{"formula": "Pt5Pd3", "sg": "R-3m", "xc": "HSE", "remark": "doubtful: it includes the strain energy of another functional's geometry", "E_f [eV/atom]": -0.04}
{"formula": "NbZr2S3Te3", "sg": "#8", "xc": "HSE06+D3(BJ)", "N(E) within ~0.2 eV of EF [states/eV per atom]": 0.347}
{"formula": "BeZn2CdSeTe3", "sg": "#6", "case": "at 2 GPa", "xc": "r²SCAN", "distance from Be to its farthest first-shell neighbor [Å]": 2.472, "change in cell volume [%]": -3.496}
{"formula": "TiHfNbC3", "sg": "#44", "xc": "HSE12s", "volume per atom [A^3/atom]": 11.1}
{"formula": "HfMoSe2Te2", "sg": "#187", "xc": "rVV10", "E_f [eV/atom]": -0.47}
{"formula": "Sc2NbVO7", "sg": "#8", "xc": "GGA-PBEsol", "E_f [eV/atom]": -3.00}
{"formula": "WMo2Pt", "sg": "#131", "xc": "MACE-MPA-0 (machine-learned potential)", "bulk elastic modulus [GPa]": 333}
{"formula": "Na2PbGeSe4", "sg": "#8", "case": "+1.5% biaxial strain in the (010) plane", "xc": "HSE", "theoretical energy band gap [eV]": 2.09}
{"formula": "L21 NbFe2Al", "case": "+2% biaxial strain in the (110) plane", "xc": "LC-ωPBE", "theoretical energy band gap [eV]": 5.35}
{"formula": "Ga5P2As3", "sg": "#44", "xc": "r²SCAN", "remark": "without LO-TO splitting", "highest-frequency Γ mode without LO–TO splitting [cm^-1]": 370}
{"formula": "Pt3Cd", "sg": "#166", "xc": "r²SCAN", "lattice parameter a [Å]": 5.667, "cell length c [Å]": 6.924, "crystal density [g cm⁻³]": 18.05, "avg. NN distance rNN [Å]": 2.829, "average distance from Cd to its 12 nearest neighbors [Å]": 2.831}
{"formula": "ZnAlAsSe", "sg": "#160", "case": "-1.5% biaxial strain in the (0001) plane", "xc": "r²SCAN", "volume per atom [A^3/atom]": 22.3}
{"formula": "Ga3BP4", "sg": "#115", "xc": "OFR2", "E_f [eV/atom]": -0.31}
{"formula": "Lu3InS", "sg": "#221", "xc": "GGA-PBEsol", "bulk elastic modulus [GPa]": 79}
{"formula": "CaTi2Ir2", "sg": "I4/mmm", "case": "at 2.5 GPa", "xc": "GGA-PBEsol", "lowest zone-center optical phonon frequency (negative if imaginary) [cm^-1]": 111.0}
{"formula": "W2Mo4C5Si", "sg": "#156", "xc": "GGA-PBEsol", "remark": "without LO-TO splitting", "highest-frequency Γ mode without LO–TO splitting [cm^-1]": 721}
{"formula": "ZrSi2C3", "sg": "#44", "case": "+3% uniaxial strain along [010]", "xc": "HSE", "remark": "without LO-TO splitting", "highest-frequency Γ mode without LO–TO splitting [cm^-1]": 813}
{"formula": "MgPb2Sn2S5", "sg": "#44", "case": "on the lattice of MgPb2Sn2Se5", "xc": "r²SCAN", "remark": "doubtful: the cells may differ in a second way, such as a distortion that only some of them made, so their differences needn't come from the stated change", "lowest zone-center optical phonon frequency (negative if imaginary) [cm^-1]": -144.0}
{"formula": "BeZnPbTe3", "sg": "Cc", "case": "on the lattice of BeZnCdTe3", "xc": "HSE", "theoretical direct gap Eg,dir [eV]": 1.546}
{"formula": "MgGa2Se4", "sg": "#111", "xc": "r2SCAN50", "theoretical direct gap Eg,dir [eV]": 4.826, "experiment": "MgGa2Se4 (defect chalcopyrite-like, tetragonal, I-4): band gap = 2.96 eV (powder, 300 K, UV-Vis-NIR diffuse reflectance)"}
{"formula": "CsLi5Bi2", "sg": "#156", "xc": "GGA-PBEsol", "volume per atom [A^3/atom]": 27.8}
{"formula": "Heusler MnRh2Sn", "sg": "Fm-3m", "xc": "GGA-PBEsol", "net magnetic moment μ [Bohr magnetons per atom]": 1.17, "experiment": "saturation moment per atom = 0.775 μB (L21, spontaneous magnetisation at 4.2 or 5 K)"}
{"formula": "Ta4FeCo", "sg": "#97", "xc": "SevenNet-0 (machine-learned potential)", "volume per atom [A^3/atom]": 15.6}
{"formula": "MgCd3S4", "sg": "C2/m", "xc": "r²SCAN", "theoretical direct gap Eg,dir [eV]": 1.289}
{"formula": "PtRhCu2", "sg": "#225", "xc": "MACE-MPA-0 (machine-learned potential)", "shear modulus (VRH average) [GPa]": 45.75, "isotropic Young's modulus in the Voigt–Reuss–Hill (VRH) scheme [GPa]": 126.4, "single-crystal elastic constant C11 [GPa]": 187.8, "single-crystal elastic constant C12 [GPa]": 173.2, "single-crystal elastic constant C44 [GPa]": 119.6, "VRH Poisson's ratio": 0.382}
{"formula": "MgNaN", "sg": "#40", "xc": "vdW-DF3-opt1", "theoretical energy band gap [eV]": 0.00}
{"formula": "KCa2Cd2As3", "sg": "#166", "xc": "mBEEF", "E_f [eV/atom]": -0.81}
{"formula": "Co2WSi3", "sg": "P-4m2", "xc": "PET-OMat-S (machine-learned potential)", "volume per atom [A^3/atom]": 13.7}
{"formula": "ScRh3B2", "sg": "P6/mmm", "case": "+1.5% shear strain between [0001] and [1-100]", "xc": "r²SCAN", "remark": "without LO-TO splitting", "highest-frequency Γ mode without LO–TO splitting [cm^-1]": 640}
{"formula": "W2VMo", "sg": "#225", "case": "on the lattice of Nb2VMo", "xc": "AM05+SOC", "N(E) within ~0.2 eV of EF [states/eV per atom]": 0.458}
{"formula": "Ta2CoAl3", "sg": "#166", "case": "+1% uniaxial strain along [11-20]", "xc": "SevenNet-l3i5 (machine-learned potential)", "strain-induced change in total energy [meV atom⁻¹]": 0.839, "uniaxial normal stress (compression negative) [GPa]": 1.806}
{"formula": "K2BaW2O8", "sg": "#166", "xc": "evGW@r2SCAN", "theoretical energy band gap [eV]": 7.63}